formula; space group; case; theory; remark; result; observed
inverse spinel cobalt gallate; Imma; -; DFT-LDA; in its own antiferromagnetic order; magnetization M 0.00 μ_B/atom; -
cubic boron arsenide; F-43m; on the r2SCAN+D4 structure; r²SCAN; of the electrons alone, at long wavelengths; "refractive index 3.05; refractive index anisotropy (Δn) 0.000"; refractive index = 3.04 (at 908 nm, Fabry-Perot interference)
orthorhombic potassium ferrite (KFeO2); Pbca; -; rev-vdW-DF2; in its own antiferromagnetic order; magnetization M 0.00 μ_B/atom; -
IrSe2; Pnma; -; vdW-DF2; -; E_f -0.29 eV/atom; -
orthorhombic Pb3Bi2S6; Cmcm; -; HSE06, corrected for spin-orbit coupling; it relaxed far from the starting structure; calculated minimum direct energy gap 0.49 eV; -
tetragonal Rh2VSn; I4/mmm; -; r²SCAN+rVV10; -; cohesion energy 5.52 eV/atom; -
defect chalcopyrite mercury thiogallate; -; -; optB86b-vdW; -; E_f -0.57 eV/atom; -
orthorhombic barium zinc fluoride (BaZnF4); Cmc2_1; -; AM05; -; "unit cell dimension a 4.177 Å; lattice constant b 14.736 Å; cell length c 5.882 Å"; a = 4.191, b = 14.513, c = 5.836 Å (10 K, diffraction, on the paper's own axes)
HoAu2; I4/mmm; -; HSE06+D3; -; E_f -0.93 eV/atom; -
spinel mercury chromium sulfide; -; -; PBE+U; -; frequency of the highest optical mode at Γ with LO–TO splitting 357 1/cm; -
HgF2; Fm-3m; -; BEEF-vdW, with its ensemble's spread; -; E_f -1.44 eV/atom; formation enthalpy = -422.6 kJ/mol (fluorite (C1), 298.15 K)
hexagonal Ta4AlC3; P6_3/mmc; -; revPBE; -; "unit cell dimension a 3.148 Å; cell length c 24.337 Å"; a = 3.08, c = 23.7 Å (MAX phase)
skutterudite CoAs3; Im-3; -; GGA-PBEsol; -; unit cell dimension a 8.152 Å; a = 8.18 Å (cubic)
orthorhombic CsYCdSe3; Cmcm; on the r2SCAN+rVV10 structure; DD-RSH-CAM with spin-orbit coupling; -; calculated minimum direct energy gap 3.71 eV; optical gap = 2.54 eV (for light along the 11.1 Å axis, at an unstated temperature, by optical absorption, on a single crystal)
calcite-type iron borate; -; -; BEEF-vdW; -; E_f -1.82 eV/atom; -
zinc selenide (ZnSe); -; -; r²SCAN; -; "frequency of the highest optical mode at Γ with LO–TO splitting 250 1/cm; Γ-point LO phonon wavenumber 250 1/cm"; zone-centre LO phonon = 250 cm⁻¹ (zincblende, 298 K)